Calculated properties

Calculations on Ti3HfC4 (space group Cmmm) (-3% biaxial strain in the (001) plane) with DFT-r2SCAN yield a volume of 10.3 Å³/atom.
With DFT-PBEsol, we obtain for Zr5In2Ge (space group I4/mmm, No. 139) a volume of 20.5 Å³/atom.
With DFT-HSE06, we obtain for MgGa2SiAs4 (space group Ama2, No. 40) a volume of 23.2 Å³/atom.
Calculations on BaTiSe3 (space group P3m1, No. 156) with optB88-vdW yield a volume of 27.5 Å³/atom.
Measurements on Ta (P-421m) find a volume of 18.44 Å³/atom (295 K, diffraction). With DFT (LDA), we obtain for Ta (space group Fm-3m, No. 225) a volume of 17.7 Å³/atom.
Calculations on ordered Zn0.5Hg0.5S0.25Se0.75 (space group P3m1, No. 156) (+2.4% equibiaxial strain in (0001)) with DFT (LDA) yield a volume of 24.4 Å³/atom.
Experimentally, Ti3O (P-31c) has a volume of 13.72 Å³/atom (diffraction). Calculations on Ti3O (space group R32) with DFT-PBEsol yield a volume of 13.2 Å³/atom.
Experiment gives BaSnO3 (Pm-3m) at ambient pressure a volume of 13.87 Å³/atom (diffraction). Calculations on BaSnO3 (space group Pm-3m, No. 221) (at a pressure of 12 GPa) with rigid-ion Morse (force field) yield a volume of 13.1 Å³/atom.